Zn2SSe in No. 156 (+1.5% (0001) biaxial strain) was studied in DFT (PBE), where its a equals 4.007 Å, its lattice parameter c equals 6.429 Å, its crystal density equals 4.490 g/cc, its mean distance to the closest neighbouring atom equals 2.405 Å, its shortest S–neighbor distance in the first coordination shell equals 2.365 Å and its longest center-to-vertex distance in the S coordination polyhedron equals 2.419 Å. Experimentally, FeB (Pnma) has a = 5.501, b = 2.948, c = 4.06 Å (powder X-ray diffraction, on the paper's own axes). Experimentally, unstrained FeB (Pnma) has a density of 6.75 g/cm³. Within DFT (PBEsol), FeB in No. 62 (-1% (010) biaxial strain) is found to have an a of 5.266 Å, a b-axis lattice constant of 2.975 Å, a lattice parameter c of 3.919 Å, a crystal density of 7.210 g/cc, a mean distance to the closest neighbouring atom of 1.950 Å and a shortest Fe–neighbor distance in the first coordination shell of 2.096 Å. LiLaHfTiO6 in No. 216 (pressure: 10 GPa) was studied in DFT (PBE), where its a equals 7.848 Å, its crystal density equals 6.435 g/cc, its mean distance to the closest neighbouring atom equals 2.094 Å, its shortest Ti–neighbor distance in the first coordination shell equals 1.911 Å, its longest center-to-vertex distance in the Ti coordination polyhedron equals 1.911 Å and its ΔV/V0 equals -4.960 %. GaAlO3 in R32 (R32 order with 71% unlike pairs) was studied in DFT (PBEsol), where its a equals 4.893 Å, its lattice parameter c equals 26.48 Å, its crystal density equals 5.252 g/cc and its mean distance to the closest neighbouring atom equals 1.888 Å. In4Ga3AlN8 in No. 6 was studied in DFT (PBE), where its a equals 5.878 Å, its b-axis lattice constant equals 3.377 Å, its lattice parameter c equals 11.03 Å, its crystal density equals 6.124 g/cc, its mean distance to the closest neighbouring atom equals 2.002 Å and its lattice angle β of the conventional cell equals 90.15 degrees. Measurements on unstrained CuInP2Se6 (trigonal, P-31c) find a = 6.395 Å. Within PBE+D3(BJ), CuInP2Se6 in P-31c (-0.75% biaxial strain in the (0001) plane) is found to have an a of 6.310 Å, a lattice parameter c of 13.06 Å, a crystal density of 5.265 g/cc, a mean distance to the closest neighbouring atom of 2.308 Å, a shortest Se–neighbor distance in the first coordination shell of 2.208 Å and a longest center-to-vertex distance in the Se coordination polyhedron of 2.208 Å. Within rev-vdW-DF2, TaNbTe4 in No. 187 (pressure: 4 GPa) is found to have an a of 3.581 Å, a lattice parameter c of 13.39 Å, a crystal density of 8.759 g/cc, a mean distance to the closest neighbouring atom of 2.778 Å and a ⟨d⟩ from the Ta site to its 6 NNs of 2.778 Å. TiZrS4 in P-3m1 (-1.2% biaxial strain in the (0001) plane) was studied in r2SCAN+D3(BJ), where its a equals 3.506 Å, its lattice parameter c equals 23.10 Å, its crystal density equals 3.611 g/cc, its mean distance to the closest neighbouring atom equals 2.484 Å, its shortest Zr–neighbor distance in the first coordination shell equals 2.528 Å and its longest center-to-vertex distance in the Zr coordination polyhedron equals 2.528 Å.